Q: What does GGA-PBEsol give for Ba1 O6 Sr1 Ti2 (Imm2)?
A: The calculated minimum direct band gap is 1.961 eV.
Experiment gives Ba1 O6 Sr1 Ti2 (alloy, Pm-3m) a smallest direct gap of 3.96 eV (film, optical transmittance).

Task: estimate the HSEsol result for Li7 O6 Ta1 (R3).
Answer: calculated minimum direct band gap 6.187 eV

Task: estimate the HSE06@PBE result for As2 O7 W1 (P2<sub>1</sub>/c).
Answer: calculated minimum direct band gap 4.219 eV

Q: What does HSE06@PBE give for Al1 Ga3 N4 (Cm) (+3% axial strain in the [001] direction)?
A: The calculated minimum direct band gap is 3.530 eV.
Experimentally, Al1 Ga3 N4 (alloy, P63mc) has a band gap of 3.95 eV (film, 106 nm, 300 K, spectroscopic ellipsometry).

Q: What does HSE06@PBE give for MgZnO2 (R-3m) (-1.2% biaxial strain in the (0001) plane)?
A: The calculated minimum direct band gap is 4.938 eV.
Experiment gives MgZnO2 (alloy, P63mc) a band gap of 4.5 eV (film).

Task: estimate the GGA-PBE result for Al2 B1 Ga3 N6 (P3m1).
Answer: calculated minimum direct band gap 2.650 eV

Q: What does GW (G0W0@PBE) give for Al3 As1 P2 (P3m1) (+0.5% axial strain in the [0001] direction)?
A: The calculated minimum direct band gap is 3.141 eV.

Task: estimate the PBE+D3(BJ) result for Cd1 O4 Sn1 Zn1 (Pmma).
Answer: calculated minimum direct band gap 0.504 eV